According to HSEsol, Mg₄WSiO₈ (P3m1) has a computed bandgap of 0.00 eV.
According to GGA-PBEsol, a freestanding sheet of ZrSe₂ has a computed bandgap of 0.33 eV.
At the rSCAN level, moschelite (HgI) (I4/mmm) shows a computed bandgap of 1.80 eV. In the lab, it shows a band gap of 2.37 eV (at 300 K, by optical absorption, on a single crystal).
According to GGA-PBE, Sr₂ZrTiO₆ (Amm2) has a computed bandgap of 2.92 eV.
At the rSCAN level, Ba₂ZrTiO₆ (Amm2) shows a computed bandgap of 3.16 eV. Experimentally, Ba2ZrTiO6 (alloy, Pm-3m) has a band gap of 3.3 eV (diffuse reflectance).
According to DFT-LDA, Mg₃Cd₄HgS₈ (Pm) has a computed bandgap of 1.24 eV.
At the HSE06 hybrid DFT level, CdZnO₂ (P-4m2) (biaxial ε∥ = -2.4%, (001) plane) shows a computed bandgap of 1.41 eV.
At the DFT-LDA level, VSn₄S₉Se (P3m1) (biaxial ε∥ = -2.4%, (0001) plane) shows a computed bandgap of 0.00 eV.
At the HSE06@PBE level, In2AlGaP3As (Pmm2) shows a computed bandgap of 1.54 eV.
According to HSE06@PBE, Pb2MgF6 (P-3m1) has a computed bandgap of 5.83 eV.
According to HSE06@PBE, defect chalcopyrite CdGa₂S₄ (-1.5% strain applied along the [100] axis) has a computed bandgap of 3.14 eV. In the lab, unstrained CdGa2S4 (defect chalcopyrite, I-4) shows a band gap of 3.44 eV (298 K).
At the DFT-LDA level, a sheet of NiBr2 shows a computed bandgap of 0.29 eV.
According to HSE06 hybrid DFT, ZrTiS₄ (P-3m1) (biaxial ε∥ = +1.2%, (0001) plane) (remark: doubtful: the step to a band edge, which was taken from another method's bands, may not hold here) has a computed bandgap of 0.82 eV.
According to optB86b-vdW, Hf4TiS2Se8 (P3m1) has a computed bandgap of 0.00 eV.
At the HSE06@PBE level, cristobalite-like BPO₄ (+2.25% biaxial strain parallel to (001), zero out-of-plane strain) shows a computed bandgap of 9.38 eV.
According to GLLB-SC, Si₁₁GeN₁₆ (P1) has a computed bandgap of 6.86 eV.
At the LAK level, La₂BiAlO₆ (P4/mmm) shows a computed bandgap of 0.00 eV.
According to GGA-PBEsol, α-quartz SiO₂ (biaxial ε∥ = +0.75%, (0001) plane) has a computed bandgap of 5.66 eV. Experiment gives unstrained SiO2 (quartz, P3121) a band gap of 9.0 eV (approximate).
According to GGA-PBEsol, Li₂TaNbO₆ (R3) (+1.6% strain applied along the [11-20] axis) has a computed bandgap of 3.41 eV.
According to revPBE, InGaN₂ (P3m1) has a computed bandgap of 0.40 eV. In experiments on In0.5Ga0.5N (alloy, wurtzite, P63mc), the band gap is 1.75 eV (film, 295 K, optical absorption).
At the GGA-PBEsol level, Mo₆Al₇ (R-3m) (-0.8% strain applied along the [11-20] axis) shows a computed bandgap of 0.00 eV.
At the HSE06 hybrid DFT level, hawleyite (CdS) shows a computed bandgap of 2.08 eV. In experiments on it, the band gap is 2.42 eV (sphalerite, 298 K).
According to GGA-PBE, GeSiO₄ (Cmmm) (+3% biaxial strain parallel to (001), zero out-of-plane strain) has a computed bandgap of 2.49 eV.
At the PW91 level, Mg₃S₂Se (P-3m1) (biaxial ε∥ = +1%, (11-20) plane) shows a computed bandgap of 1.97 eV.